{"compound": "OSb2Sr4", "space_group": "I4mm", "system": "uniaxial strain ∥ [001]: -2%", "method": "GGA-PBEsol", "remark": "doubtful", "⟨ε_∞⟩": 8.778, "n_∞ (orientational average)": 2.963}
{"compound": "LaGe5", "space_group": "Immm", "system": "+0.75% biaxial strain in the (100) plane", "experiment": "unstrained LaGe5 (Immm): band gap 0 eV (a metal, no gap)", "method": "r²SCAN", "calculated energy gap [eV]": 0.00}